First-principles data

bcc elemental tantalum, +0.5% (111) biaxial strain by DFT-r2SCAN -> calculated band gap 0.00 eV; vs expt.: unstrained Ta (Im-3m): band gap = 0 eV (a metal, no gap)
CrFePt6 [P4/mmm], +1.6% biaxial strain in the (110) plane by v2-sregTM -> calculated band gap 0.00 eV
F1 Mg1 P1 Pb1 [#129] by rev-vdW-DF2 -> shear modulus (Hill average) 14.88 GPa, Young's modulus (Hill average) 40.92 GPa, elastic constant C11 107.3 GPa, elastic constant C12 32.63 GPa, elastic constant C13 37.43 GPa
Cr1 Ni5 [#123] by PBEsol+DMFT -> largest lasting moment of a d shell in the paramagnet 0.406 μB, largest instantaneous moment of a d shell 2.082 μB, mass enhancement of the quasiparticles 1.921
Ni2 Y1 Zn1 [#51] by DFT-HSE06 -> calculated band gap 0.00 eV
Cu3 Li3 P2 S8 [#1] by PBEsol+D3 (remark: doubtful) -> hole mass (harmonic mean over directions) 0.873 m_e
EuIr2Sb2 [I4/mmm] by DFT-PBEsol -> calculated band gap 0.00 eV
C2 Sn2 Ti1 Zr3 [#156], +3.6% [11-20] uniaxial strain, lateral dimensions fixed by r2SCAN+SOC -> density of states within about 0.2 eV of the Fermi level 0.418 states/eV per atom
Cu4 Sc3 [#139] by MACE-MPA-0 (machine-learned potential) -> formation energy -0.20 eV per atom
Mo1 S5 Se1 Ta2 [#8] by HSE06+D3(BJ) -> calculated band gap 0.00 eV
Pd1 Y8 [#189], -2.4% (0001) biaxial strain by DFT-HSE06 -> density of states within about 0.2 eV of the Fermi level 0.845 states/eV per atom
NiAs-type IrSn by DFT-r2SCAN -> volume 19.5 Å³ per atom; vs expt.: volume = 19.05 Å³/atom (diffraction)